Computed values

tetragonal LaYAl₂O₆ (No. 121) by GGA-PBEsol -> calculated smallest direct gap 3.619 eV
trigonal Sn₄ZrGe₃ (No. 156) by GFN1-xTB (tight binding) -> cell volume per atom 29.2 Å³/atom
Fe4STe3 (Amm2) by PBE+D3(BJ) -> theoretical density 6.850 g/cm3, average nearest-neighbour interatomic distance 2.394 Å, cell length a 3.566 Å, b-axis lattice constant 7.087 Å, c 12.25 Å, d_min(Fe–any atom) 2.238 Å
tetragonal MnFe₃Ni₁₂ (No. 123), -1.6% (001) biaxial strain by MEAM (force field) -> cell volume per atom 11.1 Å³/atom
Cu2CrF6 (P42/mnm) by r²SCAN -> maximum local spin moment 2.900 μ_B
trigonal TiSnSe₄ (No. 156), -1% (0001) biaxial strain by PET-MAD-S 1.6+D3(BJ) (machine-learned potential) -> elastic strain energy 2.175 meV per atom, half-trace of the in-plane stress tensor (compression negative) -1.466 GPa
monoclinic NbWHf₂O₈ (No. 8) by GGA-PBE -> calculated bandgap energy 0.00 eV
rhombohedral B₄N₃P (No. 166), [11̄00], [112̄0] shear strain component = +3% by PBE+D3(BJ) -> calculated smallest direct gap 2.580 eV
trigonal Ti₇CrN₈ (No. 164) by GGA-PBEsol -> density of states within about 0.4 eV of the Fermi energy 0.471 states/eV per atom, degree of spin polarisation around E_F -3.61 %, maximum local spin moment 1.451 μ_B
Pb2SnTiO6 (P4mm) by PBEsol+U -> CBM effective mass 0.50 m₀
rhombohedral TlIn (No. 166) by GGA-PBE -> ΔH_f 0.02 eV per atom
CaCu5-type YCo₅ by r²SCAN -> magnetic moment 1.31 μB/atom; vs experimental value: net moment 1.4 μB/atom (at 4 K, by SQUID magnetometry, on a single crystal)
trigonal Mo₂Co₂NiSi₄ (No. 156), -3% (0001) biaxial strain by GGA-PBE -> calculated bandgap energy 0.00 eV
trigonal TiGeSi₂O₈ (No. 156), pressure: 15 GPa by rSCAN -> CBM effective mass 0.94 m₀
orthorhombic YGaAl₂N₄ (No. 47) by r²SCAN -> calculated smallest direct gap 2.702 eV
trigonal PbGeCO (No. 156) by MACE-MPA-0+D3(BJ) (machine-learned potential) -> ΔH_f -0.19 eV per atom
orthorhombic dinickel phosphide (No. 62) by GGA-PBEsol -> density of states within about 0.4 eV of the Fermi energy 0.605 states/eV per atom
Ba3ZrHf2O9 (P4/mmm), +1% biaxial strain in the (001) plane by GGA-PBEsol -> cell volume per atom 14.6 Å³/atom
LiLaHfTiO6 (F-43m), at 10 GPa by r²SCAN (remark: doubtful) -> direction-averaged hole mass m_h (harmonic mean) 1.380 m₀
half-Heusler LuNiBi (F-43m), -1% biaxial strain in the (001) plane by GGA-PBEsol -> lowest optical-branch frequency at the BZ center (negative for an imaginary mode) 130.5 cm^-1
VReS2Te2 (P-6m2), on the lattice of NbReS2Te2 by GGA-PBEsol -> density of states within about 0.2 eV of the Fermi energy 0.623 states/eV per atom, degree of spin polarisation around E_F -22.06 %, maximum local spin moment 1.006 μ_B
cubic Mo₂Al (No. 225) by EAM (force field) -> K_0 149 GPa
monoclinic Li₄Ti₃Cr₅O₁₆ (No. 8) by PBE+U -> cell volume per atom 10.3 Å³/atom
rhombohedral Ga₃NO₃ (No. 166) by GGA-PBE -> cell length a 5.927 Å, c 14.77 Å, theoretical density 6.011 g/cm3, average nearest-neighbour interatomic distance 1.944 Å, shortest O–X distance (X in the first shell) 1.935 Å, d_max from O to its first coordination shell 2.109 Å